Calculated properties

CrNbF₆ (chromium niobium fluoride) (No. 139), (001) biaxial strain, ε = +4.5% by r2SCAN → strain perpendicular to the (001) plane -1.854 %
Ni₃O₆Se (No. 146) by PBE+U (remark: not the ground state) → largest on-site spin moment 1.805 Bohr magnetons
ordered Hg₀.₅Cd₀.₅Se₀.₅Te₀.₅ (No. 25), at the lattice parameters of HgZnSeTe by PBE+D3 (remark: without LO-TO splitting) → highest optical phonon frequency at Γ 210 cm-1
ordered Ga₀.₅In₀.₅N (No. 156) by MS2 → computed band-gap energy 0.44 eV [experiment: Ga0.5In0.5N (alloy, wurtzite, P63mc): band gap = 1.75 eV (film, 295 K, optical absorption)]
ordered Ba₀.₅Sr₀.₅HfO₃ (No. 123), (001) biaxial strain, ε = +1.6% by PBE (remark: doubtful) → directionally averaged hole effective mass (harmonic mean) 1.293 m0
ordered Sc₀.₅Ga₀.₅N (No. 123) by PBE → formation enthalpy -0.87 eV atom⁻¹
cinnabar (HgS) (No. 154) by PET-OMat-S+D3(BJ) (machine-learned potential) (remark: without LO-TO splitting) → highest optical phonon frequency at Γ 320 cm-1 [experiment: highest zone-centre phonon = 342 cm⁻¹ (Raman and infrared spectroscopy)]
ScInAlN₃ (scandium indium aluminum nitride) (No. 107), (001) biaxial strain, ε = +1% by PBEsol → cell parameter a 3.181 angstrom, unit cell dimension c 13.03 angstrom, density 5.761 g/cm³, mean nearest-neighbour (NN) spacing 2.064 angstrom, minimum distance from N to its nearest neighbors 2.016 angstrom, longest N–X distance (X = first-shell neighbor) 2.399 angstrom
WO₃ (tungsten oxide) (No. 63) by PBE → lowest optical-branch frequency at the BZ center (negative for an imaginary mode) 68.56 cm-1
LiV3Mn2O8 (C2/m) by r2SCAN → total magnetic moment per atom 1.00 μB/atom
PbSnTe2 (P4/mmm), +0.75% uniaxial strain along [100] by r2SCAN → computed band-gap energy 0.00 eV
CaPbSn2O6 (P4/mmm) by PBEsol → average volume per atom 13.3 Å^3/atom